{"formula": "silicon dioxide (SiO2)", "sg": "C2", "case": "(11-3) face", "measured": "SiO2 (amorphous): mean surface energy 0.259 J/m² (296 K, heat of solution)", "xc": "DFT-r2SCAN", "remark": "may be polar", "surface energy [J/m²]": 2.23}
{"formula": "LuCoH3", "sg": "Cmcm", "xc": "DFT-HSE06", "calculated band gap [eV]": 0.53}
{"formula": "Cd2Te3O8", "sg": "P1", "xc": "r²SCAN's bands fitted to HSE06's (with spin-orbit coupling)", "band gap of the bands used, in HSE06 with spin-orbit coupling [eV]": 4.55}
{"formula": "MgNiO3", "sg": "R-3", "case": "(10-14) face, treated as non-magnetic", "xc": "r²SCAN+rVV10", "surface energy [J/m²]": 1.98}
{"formula": "Mg2BeTeSe2", "sg": "P3m1", "case": "temperature: 300", "xc": "Boltzmann equation in PET-MAD, on a structure that the potential relaxed and DFT didn't", "share of the lattice thermal conductivity that is tunnelling between modes at 300 K by the Boltzmann equation in a learned potential [%]": 0.35, "share of the heat-carrying phonons' scattering that is by four-phonon collisions at 300 K by the Boltzmann equation in a learned potential [%]": 13.6, "free path beyond which half of the heat is carried at 300 K by the Boltzmann equation in a learned potential [nm]": 78.8, "lattice thermal conductivity along a at 300 K by the Boltzmann equation in a learned potential [W/(m K)]": 22.24, "lattice thermal conductivity along b at 300 K by the Boltzmann equation in a learned potential [W/(m K)]": 22.24, "lattice thermal conductivity along c at 300 K by the Boltzmann equation in a learned potential [W/(m K)]": 14.85}
{"formula": "copper oxyselenite (Cu2O(SeO3))", "sg": "P2_13", "measured": "bulk modulus 74.8 GPa (cubic, quoted from earlier high-pressure experiment)", "xc": "r²SCAN+U, Reuss's bound at 300 K", "Reuss bulk modulus at 300 K by r2SCAN+U [GPa]": 65.1}
{"formula": "Pd12P2H5", "sg": "Pmm2", "xc": "DFT-r2SCAN", "density [g/cm³]": 10.01, "energy above competing phases [meV/atom]": 25, "states at Fermi level [per eV per atom]": 0.31}
{"formula": "LiBaMnBi3", "sg": "P4/nmm", "xc": "r²SCAN+rVV10", "largest atomic moment [μB]": 4.30, "magnetisation [T]": 0.00, "size of the spin polarisation at Fermi level [%]": 0.00, "lead of parallel spins over the best other order [meV per magnetic atom]": -242}
{"formula": "Ba9La2Ti12O36", "sg": "Cm", "case": "(110) face", "xc": "DFT-r2SCAN", "surface energy [J/m²]": 0.98}
{"formula": "BiPd4Te7", "sg": "R3", "xc": "DFT-r2SCAN", "logarithmic mean energy of the phonons that couple [meV]": 10.2, "London penetration depth without defects in r2SCAN [nm]": 87, "coherence length without defects in r2SCAN [nm]": 76, "spread of the superconducting gap over the Fermi surface in r2SCAN [%]": 70, "product of λ and the phonons' mean square energy in r2SCAN [meV²]": 103}
{"formula": "CaGa2Si2As2", "sg": "R-3m", "xc": "AMSET (on HSE06's bands)", "mobility of electrons in the photodiode [cm²/(V s)]": 175.8, "mobility of holes in the photodiode [cm²/(V s)]": 630.5}
{"formula": "PbWO4", "sg": "I41/amd", "measured": "PbWO4 (tetragonal, I41/a): formation enthalpy -1121.3 kJ/mol (298 K)", "xc": "DFT-r2SCAN", "formation energy [eV per atom]": -2.03}
{"formula": "Rb2HgZn2GeTe6", "sg": "P2_1", "xc": "r²SCAN+rVV10", "volume [Å³ per atom]": 34.3}
{"formula": "La2BiO2", "sg": "I4/mmm", "xc": "r²SCAN, from the optical spectrum", "plasma energy of the free electrons [eV]": 4.13}
{"formula": "Hg3V2O6", "sg": "P-1", "case": "(101) surface", "xc": "DFT-r2SCAN", "surface energy [J/m²]": 0.25}
{"formula": "BiNbO4", "sg": "Pnna", "case": "gap: HSE06, wavelength: 365, thickness: 500", "xc": "r²SCAN with independent particles and HSE06's gap", "spread of the onset of absorption between polarisations [eV]": 0.08, "absorption coefficient at 365 nm [per μm]": 0.00, "limiting solar efficiency of a film 500 nm thick [%]": 0.0, "electronic permittivity by independent particles": 5.10, "Abbe number": 23.8}